Calculated properties

spinel CrLiGeO4 (No. 74)
functional: r2SCAN+U
calculated electronic band gap: 3.2 eV

HfK2O3 (No. 62)
functional: hybrid DFT (HSE06)
calculated electronic band gap: 5.1 eV

LaSr2N2 (No. 166)
functional: r2SCAN+rVV10
calculated electronic band gap: 0.0 eV

SnBaK2Te4 (No. 121)
functional: hybrid DFT (HSE06)
calculated electronic band gap: 1.6 eV

TiS2Cl2 (No. 12)
functional: HSE06+D3
calculated electronic band gap: 1.9 eV

ZnSr2F6 (No. 15)
functional: DFT (r2SCAN)
calculated electronic band gap: 6.0 eV

Re3Se4Cl (No. 2)
functional: hybrid DFT (HSE06)
calculated electronic band gap: 1.7 eV
lab value: optical gap 1.48 eV (indirect, exfoliated multilayer flakes)

rhombohedral AlBiO3
functional: hybrid DFT (HSE06)
calculated electronic band gap: 4.1 eV

BaHF (No. 131)
functional: hybrid DFT (HSE06)
calculated electronic band gap: 4.1 eV

VTi4GaO12 (No. 35)
functional: r2SCAN+rVV10
calculated electronic band gap: 1.5 eV

CsNO2 (No. 8)
functional: hybrid DFT (HSE06)
calculated electronic band gap: 4.5 eV

K3BN2 (No. 14)
functional: hybrid DFT (HSE06)
calculated electronic band gap: 2.8 eV

NiCoSi (No. 189)
functional: DFT (r2SCAN)
calculated electronic band gap: 0.0 eV

LuRb3Br6 (No. 14)
functional: hybrid DFT (HSE06)
calculated electronic band gap: 5.8 eV

PtS2 (P21/c)
functional: hybrid DFT (HSE06)
calculated electronic band gap: 2.4 eV
lab value: PtS2 (P-3m1): band gap 0.7 eV (powder, quoted from Hulliger)

PbFCl-type CaBrF
functional: hybrid DFT (HSE06)
calculated electronic band gap: 6.6 eV

BiBaO2I (No. 129)
functional: hybrid DFT (HSE06)
calculated electronic band gap: 2.1 eV

Rb3SbTe4 (P1)
functional: r2SCAN+rVV10
calculated electronic band gap: 1.3 eV

2H-InCuO2 (No. 194)
functional: DD-r2SCANH with spin-orbit coupling
calculated electronic band gap: 2.3 eV

BeCs2GeO4 (No. 216)
functional: DFT (r2SCAN)
calculated electronic band gap: 5.0 eV

Nb3TeCl7 (No. 156)
functional: hybrid DFT (HSE06)
calculated electronic band gap: 1.6 eV

ZnCdBaO3 (No. 59)
functional: DFT (r2SCAN)
calculated electronic band gap: 1.2 eV

Al2MgGe2Se6 (No. 121)
functional: hybrid DFT (HSE06)
calculated electronic band gap: 2.6 eV

Ru2EuAs2 (No. 139)
functional: DFT (r2SCAN)
calculated electronic band gap: 0.0 eV

Cu3Mn (No. 221)
functional: DFT (r2SCAN)
calculated electronic band gap: 0.0 eV

Cs2BiCl4F (P4/mmm)
functional: r2SCAN+rVV10
calculated electronic band gap: 3.1 eV

TiCaCl6 (No. 148)
functional: hybrid DFT (HSE06)
calculated electronic band gap: 3.3 eV

InSI (No. 14)
functional: hybrid DFT (HSE06)
calculated electronic band gap: 2.9 eV

In2TeO6 (No. 149)
functional: r2SCAN+rVV10
calculated electronic band gap: 1.6 eV

AgGeIO6 (No. 149)
functional: hybrid DFT (HSE06)
calculated electronic band gap: 1.7 eV

EuTl2Te2 (No. 164)
functional: DFT (r2SCAN)
calculated electronic band gap: 0.1 eV

PbGeS3 (No. 14)
functional: hybrid DFT (HSE06)
calculated electronic band gap: 2.7 eV
lab value: band gap 2.57 eV (monoclinic)